[r²SCAN] bismuth orthoborate (BiBO₃) (space group Pnma, #62): average volume per atom = 12 A^3/atom; vs lab value: BiBO3 (P21/c): volume = 13.07 Å³/atom (diffraction)
[r²SCAN] Mg₂InB₃ (space group P3̄m1, #164): theoretical density = 4.27 g/cm3, decomposition energy ΔEd (compound minus competing phases) = 37 meV per atom, cohesive energy = 4.19 eV/atom, DOS at EF = 0.23 per eV per atom
[HSE] SnP₂S₆ (space group R3, #146): calculated minimum direct energy gap = 2.37 eV, calculated E_gap with SO coupling = 2.16 eV; vs lab value: band gap = 2.3 eV (layered rhombohedral R3, single crystal, UV-Vis-NIR transmission)
[HSE] Hf₂N₂Se (space group Immm, #71): calculated E_gap = 2.9 eV